First-principles data

| Compound | Symmetry | Case | Functional | Remark | Result | experiment |
|---|---|---|---|---|---|---|
| LuAlO3 | Pnma | temperature: 300 | Boltzmann equation in PET-MAD, on a structure that the potential relaxed and DFT didn't | - | relative coherence contribution to the lattice thermal conductivity at 300 K (BTE, machine-learned potential) 5.52 %; 4-phonon scattering normalised by total scattering for heat-transporting modes at 300 K (phonon Boltzmann equation, MLFF) 4.0 %; phonon mean-free-path at a normalised accumulated thermal conductivity of 0.5 at 300 K (Peierls–Boltzmann equation, ML interatomic potential) 70.1 nm; lattice thermal conductivity along the a axis at 300 K from the Boltzmann transport equation with a machine learning interatomic potential 9.30 W/(m·K); κ_lat along the b axis at 300 K from the phonon Boltzmann equation with a machine-learned potential 10.38 W/(m·K); κ_ph ∥ c (300 K, BTE, ML potential) 11.33 W/(m·K) | thermal conductivity = 11 W/(m K) (perovskite, 298 K, undoped, average of literature values) |
| TeO2 | I41md | - | HSE06 | without LO-TO splitting | highest-frequency Γ mode without LO–TO splitting 841 cm⁻¹ | TeO2 (P43212): highest zone-centre phonon = 786 cm⁻¹ (single crystal, 85 K, Raman scattering) |